DFT results

We ran r²SCAN on Ti2IrPdSi4 (space group Pm) (-0.75% uniaxial strain along [010]) and found that its volume is 14.5 Å³/atom.
When monoclinic ordered Al0.5Ga0.5Sb0.25As0.75 (space group Pm, No. 6) is calculated with GFN1-xTB (tight binding), the volume is 23.8 Å³/atom.
When TiGeSi (space group C2/c) (-1.6% biaxial strain in the (001) plane) is calculated with GGA-PBEsol, the volume is 14.3 Å³/atom.
When orthorhombic ordered Ba0.8Ca0.2ZrO3 (space group Cmmm, No. 65) (+2% [001] uniaxial strain) is calculated with PET-OMat-S (machine-learned potential), the volume is 15.2 Å³/atom.
When Hf3ZrCo2 (space group Fd-3m) is calculated with GGA-PBE, the volume is 18.3 Å³/atom.
We ran GGA-PBEsol on cubic WReO6 (space group Fm-3m, No. 225) and found that its volume is 13.6 Å³/atom.
When simple cubic Bi is calculated with r2SCAN+rVV10, the volume is 33.8 Å³/atom. Experimentally, Bi (R-3m) has a volume of 35.38 Å³/atom (diffraction).
When C16 Zr2Ni (+3% (100) biaxial strain) is calculated with r²SCAN, the volume is 18.7 Å³/atom. As measured, unstrained Zr2Ni (I4/mcm) has a volume of 18.47 Å³/atom (diffraction).
When MgCdW2O6 (space group Pmn21) (-2.4% biaxial strain in the (010) plane) is calculated with PET-OMAD-S (machine-learned potential), the volume is 10.6 Å³/atom.
We ran SevenNet-0 (machine-learned potential) on gamma-Si3N4 (space group Fd-3m) and found that its volume is 8.4 Å³/atom. As measured, Si3N4 (P63/m) has a volume of 10.40 Å³/atom (295 K, diffraction).
When elpasolite Cs2AgInCl6 is calculated with GGA-PBE, the volume is 30.2 Å³/atom. In experiments on it, the volume is 28.68 Å³/atom (213 K, diffraction).
We ran PET-OMAD-S (machine-learned potential) on hexagonal Hf3Al3C5 (space group P63/mmc, No. 194) and found that its volume is 11.7 Å³/atom.
We ran GGA-PBE on α-V2O5 (space group Pmmn, No. 59) and found that its volume is 13.3 Å³/atom. As measured, V2O5 (Pmmn) has a volume of 12.80 Å³/atom (292 K, diffraction).
When orthorhombic MnZrO2Br2 (space group Pmm2, No. 25) is calculated with rev-vdW-DF2, the volume is 20.6 Å³/atom.
We ran GGA-PBE on rhombohedral Li2MgSnGe2 (space group R3m, No. 160) (+0.8% (0001) biaxial strain) and found that its volume is 21.8 Å³/atom.
We ran EAM (force field) on monoclinic Ti2Mo9Cu (space group C2/m, No. 12) and found that its volume is 15.7 Å³/atom.